Computed values

| Crystal | Space group | System | Functional | Remark | Result | measured |
|---|---|---|---|---|---|---|
| scheelite-type potassium pertechnetate | - | at a pressure of 9 GPa | r2SCAN | - | calculated band gap 3.49 eV | - |
| monoclinic selenium | C2/m, No. 12 | at a pressure of 1 GPa | PBE+D3 | - | calculated band gap 0.00 eV | Se (trigonal) at ambient pressure: band gap 1.8 eV (300 K, direct) |
| rhombohedral Ag3CuCl2Br2 | R-3m, No. 166 | at a pressure of 3 GPa | GFN1-xTB (tight binding) | - | calculated band gap 1.23 eV | - |
| rock-salt RbBr | Fm-3m | - | PBEsol | - | formation energy -1.87 eV per atom | formation enthalpy -391.2 kJ/mol, or -2.027 eV/atom (298 K, thermochemical tables) |
| CuTaO3 | R-3c | - | PBEsol | - | average electron effective mass 0.57 m0 | - |
| rhombohedral PbSnSSe | R3m, No. 160 | - | optB88-vdW | - | cell volume per atom 28.7 Å^3/atom | - |
| rock-salt lithium hydride | - | - | LDA | - | calculated band gap 2.59 eV | - |
| Sr5Fe2WO10 | I4/mmm | - | PBE+U | - | max. atomic spin moment ms 4.120 Bohr magnetons | - |
| VSnSe4 | - | nanosheet | revPBE | - | density of electronic states g(E) within roughly 0.2 eV on either side of the Fermi level 0.472 states/eV per atom; DOS spin polarization near EF 60.22 %; max. atomic spin moment ms 0.896 Bohr magnetons | - |
| orthorhombic Si2GeO6 | C222, No. 21 | +3% (001) biaxial strain, out-of-plane dimension fixed | PBE | doubtful | orientationally averaged effective hole mass (harmonic average) 2.977 m0; strain energy Es 18.89 meV per atom | - |
| trigonal LiInB2C2 | P-3m1, No. 164 | - | LAK | - | density of electronic states g(E) within roughly 0.2 eV on either side of the Fermi level 0.152 states/eV per atom | - |
| Ge2As2Te5 | P-3m1 | - | PBE | - | calculated band gap 0.31 eV | - |
| monoclinic aluminum chloride | C2/m, No. 12 | - | PBE+D3(BJ) | - | εs 5.5 | - |
| thortveitite-type indium disilicate | - | -1.2% uniaxial deformation along [100] | PBE+D3 | - | cell volume per atom 12.3 Å^3/atom | unstrained In2Si2O7 (C2/m): volume 11.89 Å³/atom (300 K, diffraction) |
| cubic MoCo2 | Fd-3m, No. 227 | (001) in-plane biaxial strain of +1.2% | rev-vdW-DF2 | - | density of electronic states g(E) within roughly 0.2 eV on either side of the Fermi level 1.734 states/eV per atom; DOS spin polarization near EF -17.66 %; max. atomic spin moment ms 0.535 Bohr magnetons | - |
| KCo2SnF9 | C2/c | - | PBE+U | - | max. atomic spin moment ms 3.230 Bohr magnetons | - |
| monoclinic As2V2O7 | P21/c, No. 14 | - | PBE+U | - | formation energy -1.90 eV per atom | - |
| hexagonal CuPt | P-6m2, No. 187 | with the lattice vectors of NiPt | PBEsol | - | average nearest-neighbor distance ⟨dNN⟩ 2.603 Å; average distance from the Cu site to its 12 nearest neighbors 2.644 Å | - |
| rhombohedral CdZn4S5 | R3m, No. 160 | - | HSE06 | - | calculated band gap 2.81 eV | CdZn4S5 (alloy, F-43m): band gap 3.25 eV (film, 190 nm, optical absorption) |
| orthorhombic Cd3ZnTe2Se2 | Cmm2, No. 35 | +1.5% uniaxial deformation along [010] | revPBE+D3 | - | orientationally averaged effective hole mass (harmonic average) 0.192 m0 | - |
| monoclinic TiMoCN | Cm, No. 8 | (001) in-plane biaxial strain of -3.6% | PBEsol | - | cell volume per atom 10.1 Å^3/atom | - |
| orthorhombic BaSrNbTiO6 | Pmmm, No. 47 | - | PBEsol | - | formation energy -3.15 eV per atom | - |
| cubic Mo3SiC4 | P-43m, No. 215 | - | PET-OMat-S (machine-learned potential) | - | incompressibility 217 GPa | - |
| trigonal Ta2W4CN5 | P3m1, No. 156 | - | r2SCAN+rVV10 | doubtful: it includes the strain energy of another functional's geometry | formation energy -0.53 eV per atom | - |
| thorium tritelluride | - | nanosheet | r2SCAN+SOC | - | calculated Eg^dir 1.157 eV | - |
| MgZnO2 | P-3m1 | -2.4% uniaxial strain along [11-20] | PBEsol | without LO-TO splitting | maximum zone-center phonon frequency (no LO-TO splitting) 654 1/cm | - |
| LaYO3 | P-3m1 | +1% biaxial strain in the (10-10) plane, other dimensions held | PBEsol | - | strain energy Es 2.498 meV per atom; average in-plane normal stress (+ tensile, − compressive) 2.679 GPa | - |
| monoclinic Pd4GeSi3 | Pm, No. 6 | - | LDA | - | cell volume per atom 14.6 Å^3/atom | - |
| ZrSi3O8 | P3 | - | RPBE | - | calculated band gap 5.25 eV | - |
| tetragonal LaHf2TaO8 | I-4, No. 82 | - | MACE-MPA-0 (machine-learned potential) | - | lowest q = 0 optical phonon frequency ν_opt (minus sign if imaginary) 52.32 1/cm | - |
| tetragonal Ba3PbHf2O9 | P4/mmm, No. 123 | - | PBEsol | - | cell volume per atom 14.8 Å^3/atom | - |
| rhombohedral TaCoAl4 | R-3m, No. 166 | - | PBE | - | mass density 5.722 g/cc; average nearest-neighbor distance ⟨dNN⟩ 2.508 Å; a-axis length 3.630 Å; average distance from the Ta site to its 6 nearest neighbors 2.751 Å | - |